Simulation summary

Formula, Symmetry, Theory, Remark, Result, measured
BeCoSi, #129, r²SCAN, the magnetic order is undecided, largest atomic magnetic moment 0.25 Bohr magnetons; magnetic polarization J 0.10 T; modulus of the electron spin polarization P(EF) 17 %; energy advantage of parallel spin alignment over the best alternative arrangement 2 meV per magnetic atom, -
Cr2Si, Pnma, r2SCAN+rVV10, -, largest atomic magnetic moment 2.72 Bohr magnetons; magnetic polarization J 0.01 T; modulus of the electron spin polarization P(EF) 60 %, -
As2Mn5Te2, #115, r2SCAN+rVV10, the magnetic order is undecided, largest atomic magnetic moment 4.24 Bohr magnetons; magnetic polarization J 0.27 T; energy advantage of parallel spin alignment over the best alternative arrangement -402 meV per magnetic atom, -
CaMnZnP2, P21/c, r²SCAN, -, largest atomic magnetic moment 3.84 Bohr magnetons; magnetic polarization J 0.00 T; energy advantage of parallel spin alignment over the best alternative arrangement -261.2 meV per magnetic atom, -
IrO6Sc2Sr, #4, r²SCAN, -, largest atomic magnetic moment 0.43 Bohr magnetons; magnetic polarization J 0.00 T; energy advantage of parallel spin alignment over the best alternative arrangement -15 meV per magnetic atom, -
BaNi2O6Ti, #12, r2SCAN+U, -, largest atomic magnetic moment 1.66 Bohr magnetons; magnetic polarization J 0.07 T; modulus of the electron spin polarization P(EF) 96 %; energy advantage of parallel spin alignment over the best alternative arrangement -43 meV per magnetic atom, -
Mn2FeS3, P63/mcm, r²SCAN, -, largest atomic magnetic moment 4.18 Bohr magnetons; magnetic polarization J 0.00 T, -
BaCoGaN2, C2/c, r²SCAN, -, largest atomic magnetic moment 1.63 Bohr magnetons; magnetic polarization J 0.00 T; energy advantage of parallel spin alignment over the best alternative arrangement -10 meV per magnetic atom, -
Gd3O6Ti, #14, r2SCAN+U, the magnetic order is undecided, largest atomic magnetic moment 6.83 Bohr magnetons; magnetic polarization J 0.52 T; energy advantage of parallel spin alignment over the best alternative arrangement -9 meV per magnetic atom, -
GeNi2O5Zn, #74, r2SCAN+U, -, largest atomic magnetic moment 1.68 Bohr magnetons; magnetic polarization J 0.13 T; energy advantage of parallel spin alignment over the best alternative arrangement -57 meV per magnetic atom, -
hexagonal Fe3Sn, -, r²SCAN, -, largest atomic magnetic moment 2.78 Bohr magnetons; magnetic polarization J 1.64 T; modulus of the electron spin polarization P(EF) 32 %; energy advantage of parallel spin alignment over the best alternative arrangement 49 meV per magnetic atom, "ordered moment = 2.27 μB (single crystal, for Fe, 2 K, SQUID saturation magnetisation per Fe), saturation magnetisation = 1.48 T (300 K)"
Ca2FeNbO6, #14, r²SCAN, -, largest atomic magnetic moment 3.92 Bohr magnetons; magnetic polarization J 0.00 T; energy advantage of parallel spin alignment over the best alternative arrangement -30 meV per magnetic atom, -
Cr2Se5W, #149, r2SCAN+rVV10, the magnetic order is undecided, largest atomic magnetic moment 3.09 Bohr magnetons; magnetic polarization J 0.42 T; modulus of the electron spin polarization P(EF) 71 %; energy advantage of parallel spin alignment over the best alternative arrangement 0.0 meV per magnetic atom, -
BiNTi3, #221, r²SCAN, -, largest atomic magnetic moment 0.65 Bohr magnetons; magnetic polarization J 0.50 T; modulus of the electron spin polarization P(EF) 9 %; energy advantage of parallel spin alignment over the best alternative arrangement 15 meV per magnetic atom, -
Ag2TcZn, #164, r²SCAN, the magnetic order is undecided, largest atomic magnetic moment 1.02 Bohr magnetons; magnetic polarization J 0.00 T; modulus of the electron spin polarization P(EF) 0.00 %; energy advantage of parallel spin alignment over the best alternative arrangement -1 meV per magnetic atom, -
MnMoO4, #63, r²SCAN, -, largest atomic magnetic moment 4.07 Bohr magnetons; magnetic polarization J 0.00 T; energy advantage of parallel spin alignment over the best alternative arrangement -20.7 meV per magnetic atom, -
HgNi3O4, #166, r2SCAN+U, -, largest atomic magnetic moment 1.66 Bohr magnetons; magnetic polarization J 0.00 T; energy advantage of parallel spin alignment over the best alternative arrangement -75 meV per magnetic atom, -
C2Li2MnO8, #2, r2SCANh, -, largest atomic magnetic moment 2.56 Bohr magnetons; magnetic polarization J 0.00 T; energy advantage of parallel spin alignment over the best alternative arrangement -19 meV per magnetic atom, -
BeF4Mn2Te, #81, r2SCAN+U, -, largest atomic magnetic moment 4.03 Bohr magnetons; magnetic polarization J 0.00 T; energy advantage of parallel spin alignment over the best alternative arrangement -10 meV per magnetic atom, -
FeNb4Te4, P4/mcc, r²SCAN, the magnetic order is undecided, largest atomic magnetic moment 1.80 Bohr magnetons; magnetic polarization J 0.00 T; modulus of the electron spin polarization P(EF) 0.00 %; energy advantage of parallel spin alignment over the best alternative arrangement 0.0 meV per magnetic atom, -
Co4HfMn3, #229, r²SCAN, -, largest atomic magnetic moment 3.28 Bohr magnetons; magnetic polarization J 1.55 T; modulus of the electron spin polarization P(EF) 71 %; energy advantage of parallel spin alignment over the best alternative arrangement 96 meV per magnetic atom, -
MnO6SSr, #2, r2SCAN+U, the magnetic order is undecided, largest atomic magnetic moment 2.59 Bohr magnetons; magnetic polarization J 0.17 T; energy advantage of parallel spin alignment over the best alternative arrangement -8 meV per magnetic atom, -
In3O5, #2, r²SCAN, -, largest atomic magnetic moment 0.57 Bohr magnetons; magnetic polarization J 0.00 T; energy advantage of parallel spin alignment over the best alternative arrangement -5 meV per magnetic atom, -
Ti4Mn4Al, Pmma, GGA-PBEsol, -, largest atomic magnetic moment 1.16 Bohr magnetons; magnetic polarization J 0.28 T; modulus of the electron spin polarization P(EF) 55 %; energy advantage of parallel spin alignment over the best alternative arrangement 5 meV per magnetic atom, -